Calculated properties

| Compound | Space group | Case | Theory | Theoretical band gap Eg [eV] | measured |
|---|---|---|---|---|---|
| NaCoH4 | Imma, #74 | - | HSE06 | 0.90 | - |
| Ag2TaNbTe5 | Fmmm, #69 | - | r2SCAN+rVV10 | 0.00 | - |
| Ba3HfO5 | P4/ncc, #130 | - | r2SCAN | 3.33 | - |
| post-aragonite calcium carbonate | - | - | DD-r2SCANH | 8.37 | - |
| Mg3MoN4 | P-62m, #189 | - | r2SCAN | 0.00 | - |
| CaCoN | P42/mmc | - | r2SCAN | 0.19 | - |
| Ba2Sr(BO3)2 | C2/m, #12 | - | HSE06 | 5.33 | - |
| Zn3MoO5 | P63/mmc, #194 | - | r2SCAN | 0.00 | - |
| polar lithium osmate | - | - | r2SCAN | 0.54 | - |
| V6SnSb | Pm-3 | - | r2SCAN | 0.00 | - |
| CdFe2Te4 | Pc, #7 | - | HSE06 | 1.03 | - |
| Mg3NbO5 | P1, #1 | - | r2SCAN | 1.49 | - |
| Sc2Au4ZnAl | P4/mmm | - | r2SCAN | 0.00 | - |
| Y2Ge3N4 | Pma2, #28 | - | r2SCAN | 0.31 | - |
| VCoSi | Pnma, #62 | - | r2SCAN | 0.12 | - |
| Y2BiNiO6 | Fmmm, #69 | - | r2SCAN+U+rVV10 | 0.00 | - |
| wurtzite magnesium selenide | P63mc, #186 | - | HSE06 | 3.64 | MgSe (zinc blende, F-43m): band gap = 4.05 eV (300 K) |
| Ca4RuO6 | R-3c, #167 | - | HSE06 | 1.92 | - |
| Be4BP | Pnma, #62 | - | HSE06 | 0.00 | - |
| MnCoSi | P-62m | - | r2SCAN | 0.00 | - |
| Ti2MnNiGeSi | Pmn21, #31 | - | r2SCAN+rVV10 | 0.00 | - |
| Zn2SnSbAsTe | P3m1, #156 | - | r2SCAN+rVV10 | 0.00 | - |
| K3Ti2NH3OF15 | P1, #1 | - | HSE06 | 3.84 | - |
| tungsten diboride | Cmcm, #63 | - | PBEsol | 0.00 | WB2 (P63/mmc): band gap = 0 eV (metallic, no gap) |
| AgCuSF6 | P1, #1 | - | r2SCAN+rVV10 | 0.40 | - |
| NaAgFe2S4 | Pc, #7 | - | HSE06 | 2.23 | - |
| Nb6C | P-1, #2 | spin polarisation off | r2SCAN | 0.00 | - |
| La5CuTi3O15 | P3c1, #158 | - | r2SCAN+U | 1.38 | - |
| Mn3PtSb2 | I-42d, #122 | - | r2SCAN | 0.00 | - |
| YPdPt6Al4 | I4/mmm, #139 | - | r2SCAN | 0.00 | - |
| rock-salt SrTe | Fm-3m | - | HSE06 | 2.44 | smallest direct gap = 3.6 eV (optical spectroscopy) |
| FeAlGe2 | R-3m, #166 | - | r2SCAN | 0.00 | - |